Calculated properties

Task: estimate the r²SCAN result for FeCoPtAu5 in Pmm2.
Answer: bulk modulus 164 GPa

Task: estimate the PBEsol+DMFT result for Pb2CoSbO6 in Fm-3m, #225.
Answer: calculated band gap 3.31 eV

Task: estimate the GW (G0W0 from r2SCAN) result for dolomite CaMgC2O6 in R-3 (-0.8% uniaxial strain along [11-20]).
Answer: calculated smallest direct gap 9.367 eV

Q: What does MACE-MPA-0 (machine-learned potential) give for Ag2HgSiS4 in Pmn2_1, #31 (-4.5% biaxial strain in the (001) plane, other dimensions held)?
A: The energy relative to the unstrained cell is 34.78 meV/atom and the mean in-plane stress, positive in tension is -5.870 GPa.

Q: What does DFT-LDA give for InAl2As3 in Imm2 (-1% uniaxial strain along [001])?
A: The hole mass (harmonic mean over directions) is 0.191 m_e, the energy relative to the unstrained cell is 0.494 meV/atom and the uniaxial stress, positive in tension is -0.655 GPa.

Task: estimate the DFT-LDA result for Ti5Te4 in I4/m, #87 (at 0.5 GPa).
Answer: volume 20.4 Å³/atom
In the lab, Ti5Te4 (I4/m) at ambient pressure shows a volume of 21.65 Å³/atom (diffraction).

Task: estimate the WC result for V6C3N in R3, #146.
Answer: density of states within about 0.2 eV of the Fermi level 0.671 states/eV per atom

Q: What does GGA-PBEsol give for Nb2MnFeIr2Al2 in P-4m2, #115?
A: The elastic constant C44 is 115.2 GPa, the Poisson's ratio (Hill average) is 0.317, the longitudinal speed of sound in a polycrystal is 5.787 km/s, the transverse speed of sound in a polycrystal is 2.997 km/s and the elastic Debye temperature is 415.3 K.

Q: What does r²SCAN give for Au2AgSb in P4/mmm, #123?
A: The volume is 21.7 Å³/atom.

Q: What does HSE give for Li2CdSiS2Se2 in Cc, #9 (+1.5% biaxial strain in the (001) plane, other dimensions held)?
A: The calculated smallest direct gap is 2.903 eV.

Q: What does PBEsol+SOC give for MnFe2Al3 in Cmmm, #65 (at 8 GPa)?
A: The net moment is 0.51 μB/atom.

Task: estimate the GGA-PBEsol result for MnIrCoAl in P4222.
Answer: energy of formation -0.41 eV/atom